DFT results

compound	space group	system	functional	remark	result	experiment
Sc6Te2Se	C2/m, no. 12	neutral missing Sc atom (v_Sc) (next to 2 Se), 27-atom supercell, referenced to the pure elements	WC	doubtful: it includes the strain energy of another functional's geometry	defect formation energy 1.0 eV	-
Sn3P4	R-3m, no. 166	neutral P on the Sn site (P_Sn) (3-fold site), in the tin-rich limit, using a cell of 28 atoms	r2SCAN meta-GGA	-	defect formation energy 0.7 eV	-
GaCdCuS3	Cm, no. 8	O-on-S substitution (O_S) (next to 2 Cd, 1 Cu and 1 Ga), substituted fraction x = 1/18	HSE06 hybrid DFT	-	theoretical widest gap near the Fermi level 1.371 eV; theoretical gap between filled and empty levels 1.371 eV	-
NiCoFe(001) slab	Pnma, no. 62	thickness t = 14.9 Å	HSE06 hybrid DFT	doubtful: it includes the strain energy of another functional's geometry	surface energy 1.5 J/m2	-
Al2Ga4P3As3	P-4m2, no. 115	-	r2SCAN meta-GGA	-	energy of formation -0.5 eV/atom	-
ordered GeSe0.5Te0.5(010) slab	Cm, no. 8	thickness t = 8.1 Å	DFT (PBEsol)	-	ionization energy 4.7 eV	-
Ta3B4	Immm, no. 71	-	PET-MAD-S 1.6 (machine-learned potential)	-	volume 10 Å³/atom	volume = 10.30 Å³/atom (diffraction)
CuPdCo2O	P4/mmm, no. 123	-	DFT (PBEsol)	doubtful: the cell and its end members may not have kept one structure	energy of mixing from Pd3CuO and Co3CuO in the Pm-3m structure 20.62 meV/atom	-
LuSbI6	C2, no. 5	isolated sheet, thickness of 3 layers	optB88-vdW	-	ionization energy 6.3 eV	-
ordered Mg0.5Zn0.5O	Cmmm, no. 65	neutral missing O atom (v_O) (site 3 of 4), 24-atom supercell, referenced to the pure elements	DFT-LDA	doubtful: it includes the strain energy of another functional's geometry	defect formation energy 5.4 eV	-
AmOCl	P4/nmm	(100) surface, 9.9 Å film	PBEsol+SOC	doubtful: differences from other cells or methods may come from unequal k-meshes, smearings or other settings	surface energy 0.7 J/m2	-
TiAlScO5	Cmc21, no. 36	Cl-on-O substitution (Cl_O) (site 1 of 5), substituted fraction x = 1/30	HSE06 hybrid DFT	-	theoretical widest gap near the Fermi level 3.271 eV; theoretical gap between filled and empty levels 1.748 eV; net spin moment of the cell 1 μB; largest spin moment on one atom 0.724 μB	-
SnS2	R-3m, no. 166	Ca-on-Sn substitution (Ca_Sn) (site 2 of 2), substituted fraction x = 1/12	rVV10	doubtful: the moment doesn't fit the electron count, so bands are partly filled on this k-mesh	net spin moment of the cell 1.38 μB; largest spin moment on one atom 0.188 μB	-
Hg3Zn2Te5	Imm2	(100) surface, 4.5 Å film	HSE06 hybrid DFT	-	ionization energy 5.6 eV	-
CaZnSi2N4	I-4	-	DFT-LDA	doubtful	hole mass (harmonic mean over directions) 2.946 m_e	-
Ga2Zn6Mg(010) slab	Immm, no. 71	thickness t = 3.7 Å	SevenNet-0 (machine-learned potential)	-	surface energy 0.9 J/m2	-
Mn5Si3-type Zr5Si3	P63/mcm, no. 193	Cu-on-Si substitution (Cu_Si), substituted fraction x = 1/12	DFT-LDA	doubtful: it includes the strain energy of another functional's geometry	substitution energy 2.4 eV	-
Bi2MgBa2(110) slab	Cmc21, no. 36	thickness t = 14.4 Å	DFT-LDA	-	electron affinity 1.9 eV	-
PdSr3Ba2(100) slab	Immm, no. 71	thickness t = 4.4 Å	r2SCAN meta-GGA	-	density of states within about 0.2 eV of the Fermi level 1.477 states/eV per atom	-
Y2Mo2Ge2C	-	(100) film, about 9 Å thick (on the ordered crystal's own axes)	BEEF-vdW	-	work function 3.7 eV	-
MnFePd3Ni3	P4mm	-	PET-OMat-S (machine-learned potential)	-	volume 13 Å³/atom	-
ordered ZnS0.25Te0.75(100) slab	I-42m, no. 121	thickness t = 5.9 Å	DFT (PBEsol)	-	ionization energy 5.4 eV	-
Bi6TaO12	R-3, no. 148	neutral Bi self-interstitial (Bi_i), 38-atom supercell, referenced to the pure elements	DFT (PBEsol)	-	defect formation energy 1.4 eV	-
Tl3Dy	Pm-3m, no. 221	Cd-on-Tl substitution (Cd_Tl), substituted fraction x = 1/24	DFT (PBEsol)	-	net spin moment of the cell 36.83 μB; largest spin moment on one atom 4.622 μB	-